At the PBEsol level, Ba1 Cu1 O4 Ti1 (I4mm) shows an energy of formation of -2.04 eV per atom. At the PBE level, Hf1 Sr1 Zn2 (P4/mmm) (+1% uniaxial strain along [001]) shows a mean transverse strain of -0.363 %. According to WC, Mg1 Mn1 (Pm-3m) (on the lattice of LiMg) has a net moment of 1.90 μB per atom. At the PBE level, Au2 Ge1 K2 Se4 (Fddd) shows an energy of formation of -0.64 eV per atom. At the PBE level, Al1 Mn2 P2 (Cmmm) shows a density of states within about 0.2 eV of the Fermi level of 0.724 states/eV per atom, a spin polarisation near the Fermi level of -3.36 % and a largest spin moment on one atom of 1.827 μB. At the PBEsol level, In3 P2 Sb1 (Imm2) (+2.25% shear strain between [010] and [100]) shows a mean distance to the nearest neighbour of 2.588 Å, a shortest distance from P to its first shell of neighbours of 2.551 Å and a longest distance from P to its first shell of neighbours of 2.580 Å. Experimentally, ZrGeO4 (I41/a) has a highest zone-centre phonon of 802 cm⁻¹ (powder, Raman spectroscopy). According to SevenNet-0 (machine-learned potential), ZrGeO4 (zirconium germanate) (Cmmm) (remark: without LO-TO splitting) has a top optical phonon of 750 cm⁻¹. In the lab, unstrained AgCu (amorphous) shows a density of 9.75 g/cm³ (metallic glass). According to r2SCAN, AgCu (P4/mmm) (+3% uniaxial strain along [001]) has a density of 9.783 g/cm³, a mean distance to the nearest neighbour of 2.739 Å, a shortest distance from Ag to its first shell of neighbours of 2.739 Å, a longest distance from Ag to its first shell of neighbours of 2.743 Å and a mean transverse strain of -1.118 %. At the LDA level, ReSeO6 (P6/mmm) shows a theoretical band gap of 0.00 eV. At the PBE level, CdSnO3 (cadmium metastannate) (R32) (-0.8% biaxial strain in the (11-20) plane) (remark: doubtful) shows a hole mass (harmonic mean over directions) of 1.670 m_e. According to PBE, K2TlRuF6 (Fm-3m) has a density of states within about 0.2 eV of the Fermi level of 0.758 states/eV per atom, a spin polarisation near the Fermi level of -100 % and a largest spin moment on one atom of 0.838 μB. At the GLLB-SC level, a sheet of BiSbGa2Te6 (+6% biaxial strain in its plane) shows a mean electron mass of 0.20 electron masses. According to PBE, Ta2Se5 (Cmmm) (at 2 GPa) (remark: doubtful: the average over energy may be far from the value at the Fermi level itself, and can even change the other way) has a density of states within about 0.2 eV of the Fermi level of 0.586 states/eV per atom. At the B3LYP level, ZrPdS4 (P2/m) (+2.4% biaxial strain in the (100) plane) shows a theoretical band gap of 0.97 eV. According to PBE, Bi1 Cl1 Hg2 (R3m) has a lattice constant a of 4.966 Å, a lattice constant c of 21.42 Å, a density of 7.028 g/cm³, a mean distance to the nearest neighbour of 2.887 Å, a shortest distance from Cl to its first shell of neighbours of 3.026 Å and a longest distance from Cl to its first shell of neighbours of 3.084 Å. In the lab, GaN (hexagonal, P63mc) shows a density of 6.07 g/cm³. At the PBE level, GaN (gallium nitride) (P-6m2) shows a density of 6.743 g/cm³, a mean distance to the nearest neighbour of 2.181 Å, a lattice constant a of 2.978 Å, a lattice constant c of 2.684 Å and a shortest distance from Ga to another atom of 2.181 Å.